compound, space group, functional, remark, energy of formation [eV/atom], expt.
Mg2Bi, No. 139, DFT (r2SCAN), -, -0.01, -
Zn4TeSe3, No. 215, DFT-PBEsol, -, -0.58, -
AlB7As8, No. 44, SCAN, doubtful: it includes the strain energy of another functional's geometry, 0.43, -
Pb4Ge3Sn, No. 156, BLYP, -, 0.16, -
kagome iron germanide, -, SevenNet-l3i5 (machine-learned potential), -, -0.17, -
MgHgSeTe, No. 25, DFT-PBEsol, -, -0.56, -
BeSiAs2, No. 187, rev-vdW-DF2, -, 0.45, -
Ti3S4Te2, No. 164, DFT (r2SCAN), doubtful: it includes the strain energy of another functional's geometry, -1.23, -
SnGeF8, No. 12, r2SCAN+rVV10, -, -2.60, -
SnGe2Sb2Se6, No. 160, MACE-MPA-0 (machine-learned potential), doubtful: it includes the strain energy of another functional's geometry, -0.24, -
K6NbPSe8, No. 146, DFT-PBE, -, -1.00, -
Ho5Mn3Co18B4, No. 191, DFT-PBE, -, -0.25, -
niobium(V) oxide, No. 59, RPBE, doubtful: it includes the strain energy of another functional's geometry, -2.55, Nb2O5 (phase not stated): formation enthalpy = -1900 kJ/mol (298 K)
CuBiBr4, Cmmm, SevenNet-l3i5 (machine-learned potential), doubtful: it relaxed to a cell whose proportions differ from the given one's by over 8%, -0.63, -
ZrTiCo2Sb2, No. 115, PET-OMat-S+D3(BJ) (machine-learned potential), -, -0.74, -
SnSi4C5, No. 156, DFT-PBE, -, 0.05, -
In4AlBN6, No. 156, PET-MAD-S 1.6 (machine-learned potential), -, -0.21, -
Pt2Cu3, No. 166, DFT-PBEsol, doubtful: it includes the strain energy of another functional's geometry, -0.02, -
SnMgO2, No. 99, rev-vdW-DF2, -, -1.95, -
In4P2AsSb, No. 8, DFT-PBEsol, -, -0.14, -
B2 TiRu, No. 221, DFT-PBEsol, -, -0.75, "formation enthalpy = -154 kJ/mol, or -0.7981 eV/atom (calorimetry)"
In2Ga2P3As, No. 8, PET-OMat-S (machine-learned potential), -, -0.29, -
NbMoS2Se2, P3m1, PBE+D3(BJ), -, -0.92, -
Ge4SiC3, No. 156, DFT-PBEsol, -, 1.10, -
YVSe4, No. 187, PBE+D3(BJ), -, -0.80, -
W6PtPd, P4/mmm, DFT (r2SCAN), doubtful: it includes the strain energy of another functional's geometry, 0.14, -
SrMg2F6, No. 164, DFT-PBEsol, -, -3.52, -
TiTa2Nb2N5, No. 160, DFT-PBEsol, doubtful: it includes the strain energy of another functional's geometry, -1.31, -
magnesium silicon arsenide, No. 33, SevenNet-l3i5 (machine-learned potential), -, -0.32, -
AuAlTe2, P3m1, DFT (r2SCAN), doubtful: it includes the strain energy of another functional's geometry, -0.24, -
AgAlMo2O8, No. 3, DFT-PBE, -, -1.88, -
Sr3HfF10, No. 47, DFT-PBE, -, -3.75, -